DFT results

- Li$_5$Mn$_2$N$_4$ (#111): r2SCAN formation energy -0.56 eV per atom
- AuITe$_2$ (#51): r2SCAN+D4 magnetic moment 0.00 μB per atom
- Co$_2$PtS$_3$ (#193): r2SCAN+rVV10 magnetic moment 0.00 μB per atom
- tetragonal FeO$_6$OsSr$_2$: r2SCAN, by a search for non-collinear orders net moment with spins free to turn 0.00 μB per formula unit
- IrLaPSi (#129): r2SCAN density 7.95 g/cm³, energy above competing phases 455 meV/atom, cohesive energy 5.60 eV/atom, states at Fermi level 0.51 per eV per atom
- vanadium antimonate (#109): PBE+U volume 11.4 Å³ per atom
- Fe$_2$Li$_7$O$_9$ (#1): r2SCAN+U largest atomic moment 2.63 μB, lead of parallel spins over the best other order -14 meV per magnetic atom
- Ca$_2$CuSi$_3$ (#51): PBE magnetic moment 0.00 μB per atom
- calcite-type chromium orthoborate: r2SCAN+U largest atomic moment 2.49 μB, magnetisation 0.81 T
- CrMnS$_2$ (#26): r2SCAN+rVV10 volume 20.2 Å³ per atom
- AuRbTe (#198): r2SCAN+rVV10 formation energy -0.65 eV per atom
- Pb3CuO3Br2 (C2/m): r2SCAN volume 23.6 Å³ per atom
- terbium oxide telluride (#139): r2SCAN+rVV10 (remark: 4f moments left out) magnetic moment 0.00 μB per atom
- Co$_7$N$_2$Pd (#123): r2SCAN density 8.67 g/cm³, energy above competing phases 43 meV/atom, cohesive energy 4.64 eV/atom, states at Fermi level 0.54 per eV per atom
- AuKTe (#194): PBE formation energy -0.68 eV per atom
- B$_2$BaHfO$_6$ (#148): r2SCANh calculated band gap 6.38 eV
- CaNaP (#189): r2SCANh calculated band gap 2.24 eV
- HgGeB2O6 (#24): PBE magnetic moment 0.00 μB per atom
- Br$_4$CuGa (#112): r2SCAN+rVV10 density 4.49 g/cm³, energy above competing phases -27 meV/atom, cohesive energy 2.94 eV/atom
- LiHS (Pnma): r2SCAN volume 15.7 Å³ per atom; vs observed: LiHS (Ama2): volume 15.90 Å³/atom (diffraction)
- pyrochlore Ca$_2$O$_7$Ru$_2$: r2SCAN magnetic moment 0.00 μB per atom
- K2La2MnTe5 (Cm): r2SCAN largest atomic moment 4.49 μB, magnetisation 0.00 T, lead of parallel spins over the best other order -45 meV per magnetic atom
- CdMnO$_6$V$_2$ (#11): PBE+U largest atomic moment 4.08 μB, magnetisation 0.51 T, lead of parallel spins over the best other order 4 meV per magnetic atom
- CsZnAlF6 (Imma): r2SCAN magnetic moment 0.00 μB per atom
- Co$_2$CrLiO$_4$ (#1): r2SCAN+U magnetic moment 0.75 μB per atom
- As$_4$CaMgSi$_2$ (#82): r2SCAN density 3.64 g/cm³, energy above competing phases 95 meV/atom, cohesive energy 3.58 eV/atom
- K2TiO3 (Cmc21): PBE formation energy -2.44 eV per atom; vs observed: K2TiO3 (Cmcm): formation enthalpy -1610 kJ/mol
- CuF$_3$FeO (#5): r2SCAN+U largest atomic moment 3.87 μB, magnetisation 0.00 T, lead of parallel spins over the best other order -29 meV per magnetic atom
- RbBaCoF6 (F-43m): r2SCAN+U volume 15.0 Å³ per atom
- MnFe2As3 (P63/mcm): r2SCAN volume 15.5 Å³ per atom
- Ga$_2$IrY (#63): PBE magnetic moment 0.00 μB per atom
- Cu$_3$LiP$_8$ (#2): HSE06 magnetic moment 0.00 μB per atom